Ba3TiV2O9 [P-3m1]
functional: PBE+U
unit cell dimension a: 5.767 Å
unit-cell edge length c: 13.96 Å

CuAlCr4S8 [F-43m], +0.75% biaxial strain in the (001) plane
functional: DFT-PBEsol
net spin moment: 0.86 μB/atom

W2VCrN4 [Pmm2], +1% uniaxial strain along [100]
functional: MACE-MPA-0 (machine-learned potential)
cell volume per atom: 9.4 Å^3/atom

cubic gallium phosphide, at 4 GPa
functional: DFT-PBE
cell volume per atom: 19.9 Å^3/atom
measured: GaP (F-43m) at ambient pressure: volume = 20.24 Å³/atom (diffraction)

HfZrSi2O8 [I-4m2]
functional: DFT (LDA)
remark: doubtful: it includes the strain energy of another functional's geometry
formation energy: -3.59 eV per atom

Hg2SSe [P-4m2]
functional: vdW-DF2
cell volume per atom: 29.8 Å^3/atom

BaTi2SnS6 [P4/mmm]
functional: DFT-PBEsol
crystallographic density Dx: 4.303 g/cm3
average nearest-neighbor distance: 2.543 Å
unit cell dimension a: 4.728 Å
unit-cell edge length c: 9.393 Å
⟨dNN⟩ (Ba site, 12-fold coordination): 3.378 Å

GaAl2AsSb2 [P3m1], -2.25% biaxial strain in the (0001) plane, other dimensions held
functional: DFT-PBE
average nearest-neighbor distance: 2.551 Å
shortest center-to-vertex distance in the As coordination polyhedron: 2.474 Å
d_max from As to its first coordination shell: 2.531 Å

HgZn3Se2Te2 [Pm]
functional: DFT-r2SCAN
formation energy: -0.56 eV per atom

MgSnSTe [P4/mmm]
functional: MACE-MPA-0 (machine-learned potential)
C44: 15.38 GPa
Poisson's ratio (Voigt–Reuss–Hill average): 0.284
longitudinal sound speed in the polycrystalline material: 4.012 km/s
polycrystalline transverse sound velocity: 2.205 km/s
ΘD (elastic): 246.9 K

Nb2W5 [C2/m], -1% biaxial strain in the (010) plane
functional: DFT-PBE
cell volume per atom: 16.5 Å^3/atom

Sc2YAlO6 [R3]
functional: DFT-HSE06
theoretical minimum direct band gap: 6.558 eV

In4PAs3 [Cmm2]
functional: DFT-PBE
remark: doubtful
isotropic shear modulus μ (Hill approximation): 20.63 GPa
VRH Young's modulus: 54.54 GPa
Poisson's ratio (Voigt–Reuss–Hill average): 0.322
Vickers hardness predicted by an empirical model: 3.115 GPa
longitudinal sound speed in the polycrystalline material: 3.903 km/s
polycrystalline transverse sound velocity: 2.001 km/s

Ga2AlN3 [P3m1], -2% uniaxial strain along [11-20]
functional: DFT-PBEsol
unit cell dimension a: 3.158 Å
unit-cell edge length c: 15.42 Å
crystallographic density Dx: 5.270 g/cm3
average nearest-neighbor distance: 1.913 Å
shortest center-to-vertex distance in the Al coordination polyhedron: 1.895 Å
d_max from Al to its first coordination shell: 1.912 Å

CoCuAl2 [P4mm]
functional: MACE-MPA-0 (machine-learned potential)
remark: without LO-TO splitting
top zone-centre optical mode: 319 cm-1

FeCu2PtNi4 [P4mm]
functional: DFT-PBE
net spin moment: 0.64 μB/atom

γ-zinc chloride
functional: DFT (LDA)
cell volume per atom: 20.8 Å^3/atom
measured: ZnCl2 (P21/c): volume = 25.10 Å³/atom (diffraction)

Cs2CdSe2O6 [R-3m]
functional: DFT (LDA)
cell volume per atom: 17.5 Å^3/atom
measured: volume = 18.52 Å³/atom (298 K, diffraction)

rock salt potassium bromide, at 1 GPa
functional: rSCAN
electron effective mass m*: 0.37 m0
measured: KBr (Fm-3m) at ambient pressure: electron mass = 0.7 m_e (polaron mass, cyclotron resonance)

Sr3HfMn2O9 [P4mm]
functional: DFT-PBEsol
formation energy: -2.71 eV per atom

HfSi4C5 [P3m1]
functional: GW (G₀W₀@PBE)
theoretical bandgap: 1.74 eV

Cd2SSe [P3m1], -0.5% biaxial strain in the (0001) plane
functional: HSE06@PBE
theoretical minimum direct band gap: 1.435 eV

BaPbSn2O6 [Pmm2], +2% biaxial strain in the (100) plane, other dimensions held
functional: DFT-PBE
remark: doubtful: the gap is so narrow that the bands may be inverted
electron effective mass m*: 0.20 m0

In4As3Sb [Cm], +1.6% uniaxial strain along [100]
functional: DFT-PBEsol
E(ε) − E(0): 1.841 meV atom⁻¹
uniaxial stress σ (positive in tension): 1.248 GPa